Simulation summary

formula	symmetry	case	method	remark	result	experimental value
Rb4Au7Sn2 intermetallic	R-3m, No. 166	uniaxial strain ∥ [0001]: -0.75%	r²SCAN	-	unit-cell parameter a 6.878 Å; c-axis lattice parameter 28.98 Å; density 8.217 g/cm3; mean nearest-neighbor separation 2.934 Å; shortest Rb nearest-neighbour distance 3.585 Å; distance from Rb to its farthest first-shell neighbor 4.479 Å	unstrained Rb4Au7Sn2 (R-3m): a = 6.801, c = 29.09 Å (diffraction)
Ho8CoIn3 intermetallic	P6_3mc, No. 186	-	GGA-PBE	-	unit-cell parameter a 10.32 Å; c-axis lattice parameter 6.983 Å	a = 10.286, c = 6.903 Å (X-ray powder diffraction)
MgCoSn4 intermetallic	I4/mcm, No. 140	-	GGA-PBE	-	unit-cell parameter a 6.712 Å; c-axis lattice parameter 11.80 Å	-
ordered CdS0.5Se0.5	Cm, No. 8	-	GGA-PBE	-	unit-cell parameter a 15.80 Å; lattice constant b 4.280 Å; c-axis lattice parameter 10.19 Å; density 5.036 g/cm3; mean nearest-neighbor separation 2.594 Å; interaxial angle β in the conventional cell 105.3 °	-
ordered AlAs0.5Sb0.5	R3m, No. 160	biaxial ε_∥ = -1.5%, (0001) plane	DFT-LDA	-	unit-cell parameter a 4.100 Å; c-axis lattice parameter 20.61 Å; density 4.162 g/cm3; mean nearest-neighbor separation 2.489 Å; shortest Al nearest-neighbour distance 2.446 Å; distance from Al to its farthest first-shell neighbor 2.642 Å	-
half-Heusler MnPtSn	F-43m	-2% biaxial strain in the (111) plane	GGA-PBEsol	-	unit-cell parameter a 6.088 Å; density 10.87 g/cm3; mean nearest-neighbor separation 2.625 Å; shortest Mn nearest-neighbour distance 2.621 Å; distance from Mn to its farthest first-shell neighbor 2.681 Å; out-of-plane strain ε_⊥ for the (111) orientation 2.440 %	unstrained MnPtSn (cubic half-Heusler, F-43m): a = 6.25 Å (300 K, powder XRD)
bismuth antimonide Bi3Sb5	R3m, No. 160	biaxial ε_∥ = +1.5%, (0001) plane	GGA-PBEsol	-	unit-cell parameter a 8.949 Å; c-axis lattice parameter 11.16 Å; density 7.950 g/cm3; mean nearest-neighbor separation 2.978 Å; shortest Sb nearest-neighbour distance 2.941 Å; distance from Sb to its farthest first-shell neighbor 3.447 Å	-
calcium zinc fluoride Ca2ZnF6	Immm, No. 71	-	GGA-PBEsol	-	unit-cell parameter a 3.768 Å; lattice constant b 5.292 Å; c-axis lattice parameter 11.08 Å; density 3.900 g/cm3; mean nearest-neighbor separation 2.221 Å	-
ordered Na2S0.5Se0.5	P4/mmm, No. 123	biaxial ε_∥ = -1%, (001) plane	GGA-PBEsol	-	unit-cell parameter a 4.638 Å; c-axis lattice parameter 6.680 Å; density 2.346 g/cm3; mean nearest-neighbor separation 2.839 Å; shortest Na nearest-neighbour distance 2.829 Å; distance from Na to its farthest first-shell neighbor 3.439 Å	-
chalcopyrite copper gallium diselenide	-	-	GGA-PBE	-	unit-cell parameter a 5.673 Å; c-axis lattice parameter 11.26 Å; density 5.338 g/cm3; mean nearest-neighbor separation 2.440 Å; shortest Ga nearest-neighbour distance 2.471 Å; distance from Ga to its farthest first-shell neighbor 2.471 Å	a = 5.61 Å (chalcopyrite, 300 K), density 5.56 g/cm³ (chalcopyrite)
alpha-quartz SiO2	P3221	+2.4% biaxial strain in the (0001) plane	GGA-PBE	-	unit-cell parameter a 5.150 Å; c-axis lattice parameter 5.499 Å; density 2.370 g/cm3; mean nearest-neighbor separation 1.626 Å; shortest Si nearest-neighbour distance 1.626 Å; distance from Si to its farthest first-shell neighbor 1.627 Å	SiO2 (low quartz, P3121): a = 4.914, c = 5.406 Å (298 K, synthetic, containing Li and Al in solid solution); unstrained SiO2 (β-quartz (low-temperature form, trigonal), P3121): density 2.65 g/cm³ (293 K)
strontium lead titanium oxide SrPbTi2O6	Pmm2, No. 25	uniaxial strain ∥ [010]: +3.6%	GGA-PBE	doubtful	unit-cell parameter a 3.897 Å; c-axis lattice parameter 4.174 Å; density 6.244 g/cm3; shortest Ti nearest-neighbour distance 1.791 Å; distance from Ti to its farthest first-shell neighbor 2.046 Å; ⟨ε_⊥⟩ -4.804 %	-